TiPd3Al2 in P-3m1 / EAM (force field) / elastic constant C11: 157.7 GPa / elastic constant C12: 89.90 GPa / elastic constant C13: 68.26 GPa / elastic constant C33: 186.4 GPa / elastic constant C44: 12.85 GPa
ordered LiCd0.5Zn0.5P in R3m, no. 160, biaxially strained by +1% in the (0001) plane / GGA-PBEsol / lowest zone-centre optic mode frequency (negative when imaginary): 76.26 cm-1
O7SeZn4 in F-43m, no. 216, lattice fixed to that of Zn4TeO7 / PET-MAD-S 1.6 (machine-learned potential) / longitudinal acoustic velocity (polycrystalline average): 5.536 km s⁻¹ / transverse elastic wave velocity in the polycrystal: 2.740 km s⁻¹ / Debye temperature from elastic constants: 388.1 K
Cs2TeI6 in Fm-3m, +2% uniaxial strain along [111], other dimensions held / PBE0@PBE / calculated minimum direct band gap: 2.838 eV
Ag5PS4I2 in Amm2 / r²SCAN+D3(BJ) (remark: doubtful) / harmonic mean of the directional hole effective masses: 0.976 m_0
cubic NaTaO3 in Pm-3m, +1.5% shear strain between [110] and [001] / PBE0@PBE / calculated minimum direct band gap: 5.494 eV [lab value: unstrained NaTaO3 (Pnma): optical gap = 4.0 eV (at room temperature, from the onset of optical absorption)]
ordered Al2Hf0.5Ti0.5O5 in Amm2, no. 38, biaxially strained by -1.2% in the (001) plane / MACE-MPA-0+D3(BJ) (machine-learned potential) / strain energy: 3.465 meV per atom / average in-plane stress (tensile positive): -4.424 GPa
Cd2HgTe6Zn3 in P3m1, no. 156 / GGA-PBEsol / electron effective mass: 0.04 m_0
ordered Cd0.2Zn0.8S in R3m, no. 160, biaxially strained by +2.4% in the (0001) plane / r²SCAN / volume per atom: 21.3 Å³ per atom
infinite-layer CaCuO2 / r²SCAN / elastic constant C13: 34.24 GPa / elastic constant C33: 199.4 GPa / elastic constant C44: 40.50 GPa / Poisson's ratio (Hill): 0.271 / longitudinal acoustic velocity (polycrystalline average): 6.980 km s⁻¹ / transverse elastic wave velocity in the polycrystal: 3.915 km s⁻¹
Ge5PbSi4 in R3m, no. 160 / MACE-MPA-0 (machine-learned potential) / volume per atom: 23.5 Å³ per atom
AuPdSn8 in C222, no. 21, biaxially strained by +2% in the (001) plane / GGA-PBE / volume per atom: 26.7 Å³ per atom
calcite-type CFeO3, biaxially strained by +1% in the (11-20) plane / SevenNet-0 (machine-learned potential) / strain energy: 0.871 meV per atom / average in-plane stress (tensile positive): 1.353 GPa
wurtzite AlSb, biaxially strained by -1% in the (11-20) plane / r²SCAN+D4 / calculated electronic band gap: 1.22 eV [lab value: unstrained AlSb (F-43m): band gap = 1.6 eV (300 K)]
La2YAl3O9 in Cmmm / GGA-PBE / volume per atom: 10.8 Å³ per atom
AuC2InMn6 in P4/mmm, no. 123 / MACE-MPA-0 (machine-learned potential) / bulk modulus: 134 GPa